DFT results

Formula & Space group & System & Functional & Remark & Result & measured \\
\hline
TiInF$_{6}$ & R$\bar{3}$ & - & SevenNet-l3i5 (machine-learned potential) & doubtful: it relaxed to a cell whose proportions differ from the given one's by over 8%; without LO-TO splitting & highest-frequency Γ mode without LO–TO splitting 554 cm⁻¹ & - \\
Cs$_{3}$TeO$_{4}$F & I4/mcm & - & DFT-PBEsol & - & frequency of the lowest Γ-point optical mode (negative values denote imaginary frequencies) 26.27 cm⁻¹ & - \\
Cd$_{3}$ZnS$_{3}$Te & P3m1 & P = 3 GPa & hybrid DFT (HSE06) & - & atomic volume 25.0 A^3/atom & - \\
rock-salt CaS & - & - & AM05 & - & atomic volume 22.6 A^3/atom & volume = 23.03 Å³/atom (diffraction) \\
Zr$_{2}$TaS$_{5}$Te & Cm & biaxially strained by -1% in the (001) plane & r2SCAN+D3(BJ) & - & ΔE vs. the undeformed cell 2.071 meV/atom; half-trace of the in-plane stress tensor (compression negative) -1.433 GPa & - \\
Mn$_{7}$Ge & Fm$\bar{3}$m & - & DFT-PBEsol & doubtful & ΔE$_{f}$ 0.00 eV atom⁻¹ & - \\
Pd$_{5}$AuBi & P4/mmm & - & SCAN & - & ΔE$_{f}$ -0.12 eV atom⁻¹ & - \\
CaSc$_{2}$Pt$_{3}$ & P4/mmm & - & vdW-DF2 & doubtful: it includes the strain energy of another functional's geometry & ΔE$_{f}$ -1.29 eV atom⁻¹ & - \\
HfRu$_{2}$TiN$_{2}$ & Pm & - & DFT-PBEsol & - & density of states within about 0.2 eV of the Fermi energy 0.539 states/eV per atom & - \\
FeCoMn & Pnma & - & DFT-PBEsol & - & computed bandgap 0.00 eV & - \\
Ca$_{2}$Sr$_{2}$SiGe & P$\bar{4}$m2 & P = 3 GPa & PBEsol+D3 & - & computed direct band gap 0.174 eV & - \\
Au$_{2}$Ag$_{2}$Sn & C2/c & - & HSEsol & - & density of states within about 0.2 eV of the Fermi energy 0.246 states/eV per atom & - \\
Sc$_{2}$Ti$_{2}$Ni$_{7}$Pd$_{5}$ & I$\bar{4}$2m & biaxially strained by -3% in the (001) plane & MACE-MPA-0 (machine-learned potential) & - & ΔE vs. the undeformed cell 20.18 meV/atom; half-trace of the in-plane stress tensor (compression negative) -8.122 GPa & - \\
InAl$_{2}$P$_{2}$As & Imm2 & - & DFT (r2SCAN) & - & harmonic average of the effective mass of holes over crystal directions 0.291 mₑ & - \\
Sn2PtS3Se3 & P3m1 & - & CHGNet 0.3.0+D3(BJ) (machine-learned potential) & doubtful: it relaxed to a cell whose proportions differ from the given one's by over 8% & atomic volume 21.5 A^3/atom & - \\
WAu$_{5}$ & Cmmm & - & EAM (force field) & doubtful: it relaxed to a cell whose proportions differ from the given one's by over 8% & Voigt–Reuss–Hill shear modulus 27.36 GPa; polycrystalline Young's modulus (Hill) 77.66 GPa; Poisson's ratio (Hill) 0.419; longitudinal sound velocity v$_{l}$ (polycrystalline) 3.243 km/s; transverse sound velocity v$_{t}$ of the polycrystalline aggregate 1.210 km/s; Debye temperature (elastic) 158.1 K & - \\
BiY$_{2}$FeO$_{6}$ & R3 & - & hybrid DFT (HSE06) & not the ground state & atomic volume 13.9 A^3/atom & - \\
GaAl4P5 & I-4m2 & on the lattice of GaAl4As5 & SCAN & doubtful & m$_{e}$* 0.29 mₑ & - \\
Hf$_{3}$B$_{4}$ & Immm & - & DFT (r2SCAN) & - & density of states within about 0.2 eV of the Fermi energy 0.298 states/eV per atom & - \\
Ta2AlC MAX phase & P63/mmc & at 10 GPa & hybrid DFT (HSE06) & - & computed bandgap 0.00 eV & Ta2AlC (211 MAX phase, P63/mmc) at ambient pressure: band gap = 0 eV (a metal, no gap) \\
GaAl$_{4}$N$_{5}$ & I4/m & uniaxial [100] strain of -4.5% & DFT-PBEsol & - & m$_{e}$* 0.40 mₑ & - \\
Au$_{3}$InSn$_{2}$ & P4mm & with the lattice vectors of Co$_{3}$InSn$_{2}$ & r2SCAN+rVV10 & - & density of states within about 0.2 eV of the Fermi energy 0.280 states/eV per atom & - \\
β-Fe$_{2}$O$_{3}$ & - & - & DFT (r2SCAN) & doubtful & longitudinal sound velocity v$_{l}$ (polycrystalline) 7.746 km/s; transverse sound velocity v$_{t}$ of the polycrystalline aggregate 3.926 km/s; Debye temperature (elastic) 597.4 K & Fe2O3 (R-3c): transverse speed of sound = 4.16 km/s (298 K), Debye temperature = 660 K (calorimetric, low-temperature limit); Fe2O3 (hematite, R-3c): longitudinal speed of sound = 7780 m/s (sample density 5.007 g/cm3) \\
Ge$_{6}$SnSi$_{3}$C$_{6}$ & Pm & biaxially strained by +2% in the (001) plane & hybrid DFT (HSE06) & - & computed bandgap 0.78 eV & - \\